First-principles data

Ba₄Te₃O in Pm3̄m, cubic by SCAN (remark: doubtful: it includes the strain energy of another functional's geometry) -> excess enthalpy over a mechanical mixture of Fm3̄m BaO and Fm3̄m BaTe 340.9 meV/atom
NiAs-type magnesium telluride in P6₃/mmc, hexagonal, +1% biaxial strain in the (0001) plane by r²SCAN+D3(BJ)-ATM -> computed electronic band gap 1.3 eV [experimental value: unstrained MgTe (F-43m): band gap = 3.5 eV (quoted in the Experimental column of Table 1)]
CsK2Br3 in P-3m1 by mBEEF -> hole effective mass (harmonic mean over directions) 1.850 m_e
ZnCd5O6 in P31m by DFT (r2SCAN) -> maximum phonon frequency at Γ (simulation cell) 505.1 cm^-1, excess enthalpy over a mechanical mixture of P63mc ZnO and P63mc CdO 6.003 meV/atom